First-principles data

At the r2SCAN meta-GGA level, Ni5Al3 in Cmmm (+1% (010) biaxial strain) shows an atomic volume of 11.4 Å³/atom.
At the AK13 level, CsBe4P3 in P4/mmm shows a calculated energy band gap of 1.35 eV.
According to r2SCAN meta-GGA, KRbBi2S4 in C2 has an E_form of -0.90 eV/atom.
According to PET-MAD-S 1.6 (machine-learned potential), dinickel boride in I4/mcm (1.5 GPa) has an atomic volume of 8.5 Å³/atom. When Ni2B (I4/mcm) at ambient pressure is measured, the volume is 8.82 Å³/atom (diffraction).
According to PET-OMAD-S (machine-learned potential), Rb2MgSnSe4 in I-4 has an atomic volume of 32.6 Å³/atom.
According to DFT (PBEsol), TiAg2Au in Fmmm (remark: doubtful: it relaxed to a cell whose proportions differ from the given one's by over 8%) has an atomic volume of 16.4 Å³/atom.
According to PET-MAD-S 1.6 (machine-learned potential), ordered AlP0.25As0.75 in Pmm2 (-1.5% [001] uniaxial strain) has an E_strained − E_unstrained of 1.161 meV atom⁻¹ and a σ (uniaxial, tension positive) of -1.089 GPa.
At the HSE12 level, Mg2PbSiSb4 in I-4 (+0.8% (001) biaxial strain) shows an atomic volume of 33.0 Å³/atom.
According to r2SCAN+SOC, MgMnCo2 in P4/mmm (-1.5% (001) biaxial strain) has a net magnetization of 1.01 μ_B/atom.
At the HSE06 hybrid DFT level, V4Ta in R-3m shows a calculated energy band gap of 0.00 eV.
At the DFT (PBEsol) level, TaCoAl5 in P4/mmm shows a bulk modulus B of 134 GPa.
At the AM05 level, SrPb2Br5Cl in Cm (remark: doubtful: it includes the strain energy of another functional's geometry) shows an E_form of -1.38 eV/atom.
According to r2SCAN+SOC, Ca2Au2AsP in Cm has a DOS within ~0.4 eV of E_F of 0.215 states/eV per atom and a CaAuAs–CaAuP mixing energy (P-6m2 endmembers as reference) of -0.605 meV atom⁻¹.
At the DFT-LDA level, SrPd2SiP in I4mm shows an E_form of -0.90 eV/atom.
At the r2SCAN+D3(BJ) level, AsF4 in P1 (at 4.5 GPa) (remark: without LO-TO splitting) shows a highest phonon wavenumber at q = 0 (without LO–TO splitting) of 759 1/cm.
According to PET-OMat-S (machine-learned potential), Ga2Al2AsSb3 in Cm has an atomic volume of 28.4 Å³/atom.
At the r2SCAN+rVV10 level, calcium metaborate in Cccm shows an effective mass of electrons of 1.17 mₑ.
At the r2SCAN meta-GGA level, Ru4AlSn3 in Im-3m shows a bulk modulus B of 205 GPa.
At the optB86b-vdW level, CoNi8 in I4/mmm shows a net magnetization of 0.74 μ_B/atom.
At the HISS level, barium orthogermanate in I4/mmm (+1% [001] uniaxial strain) (remark: without LO-TO splitting) shows a highest phonon wavenumber at q = 0 (without LO–TO splitting) of 561 1/cm.
According to DFT (PBEsol), ordered In0.5Al0.5N in R-3m (+0.8% (11-20) biaxial strain) has an E_strained − E_unstrained of 1.751 meV atom⁻¹ and a ⟨σ_∥⟩ (tension positive) of 3.649 GPa.
According to HSE06 hybrid DFT, indium(I) sulfide in C2/m has a DOS within ~0.2 eV of E_F of 0.163 states/eV per atom.
At the HSE06 hybrid DFT level, NaCaAs in F-43m shows a calculated energy band gap of 2.34 eV.
At the HSE06 hybrid DFT level, NiCu5Sn2 in Amm2 shows a calculated energy band gap of 0.00 eV.
At the RS-DDH level, Mg4SbPN6 in Cm shows a calculated energy band gap of 4.04 eV.
At the DFT (PBEsol) level, CdSiF6 in R-3 shows a bulk modulus B of 22 GPa.
At the r2SCAN meta-GGA level, Cr2AlB in P6_3/mmc shows an E_form of 0.00 eV/atom.
At the r2SCAN meta-GGA level, In2Ga2PAs3 in P3m1 (6 GPa) (remark: without LO-TO splitting) shows a highest phonon wavenumber at q = 0 (without LO–TO splitting) of 358 1/cm.
At the r2SCAN meta-GGA level, YScNi4Ga2 in P-6m2 shows an atomic volume of 15.3 Å³/atom.
According to HSE06 hybrid DFT, Ga2AlP3 in P6_3mc has a calculated energy band gap of 2.16 eV.
According to DFT (PBEsol), Sn3GeTe4 in R3m has a frequency of the highest optical mode at Γ in the computed cell of 112.2 1/cm and a GeTe–SnTe mixing energy (R3m endmembers as reference) of 16.50 meV atom⁻¹.
According to r2SCAN meta-GGA, PdPtH6 in R-3 (+0.8% (10-10) biaxial strain) has a DOS within ~0.2 eV of E_F of 0.124 states/eV per atom, an E_strained − E_unstrained of 0.240 meV atom⁻¹ and a ⟨σ_∥⟩ (tension positive) of 0.616 GPa.